PBE gives ordered Ta0.5Nb0.5N (space group P-6) a volume of 11 A^3/atom. PBE predicts that Cd6ZnS7 (space group I-4m2) has a conduction-band effective mass of 0.15 m₀. PBE+U gives Y3VO6 (space group Cmc21) a largest atomic spin magnetic moment of 1.870 Bohr magnetons. MACE-MPA-0 (machine-learned potential) predicts that MgCdZnTe3 (space group P3m1) has a volume of 27 A^3/atom. PET-MAD-S 1.6 (machine-learned potential) gives In3GaSb2As2 (space group Pmm2) a Debye temperature from elastic wave velocities of 227.4 K. RPBE+D3 predicts that AuAg3In4 (space group P3m1) has a density of states within about 0.2 eV of the Fermi energy of 0.322 states/eV per atom. MACE-MPA-0 (machine-learned potential) predicts that HfMoN2 (space group P4/nmm) has a softest optical mode frequency at q = 0 (negative if unstable) of -62.98 cm^-1. GLLB-SC predicts that Sb2Te2ClI (space group P3m1) has a directionally averaged hole effective mass (harmonic mean) of 0.673 m₀. WC predicts that InSn (space group Cmme) has a density of states within about 0.2 eV of the Fermi energy of 0.470 states/eV per atom and an avg. Fermi velocity vF of 10.10 10⁵ m/s. AM05 predicts that NbWO4 (space group Cmmm) (remark: doubtful: the average over energy may be far from the value at the Fermi level itself, and can even change the other way) has a density of states within about 0.2 eV of the Fermi energy of 0.495 states/eV per atom. r2SCAN predicts that B2 CoTi (space group Pm-3m) has a Debye temperature from elastic wave velocities of 508.9 K. In the lab, it shows a Debye temperature of 400 K (from elastic constants, quoted from Siethoff). PBE gives Bi2Se (space group P-3m1) (+3% biaxial strain in the (10-10) plane, other dimensions held) a theoretical bandgap of 0.0 eV.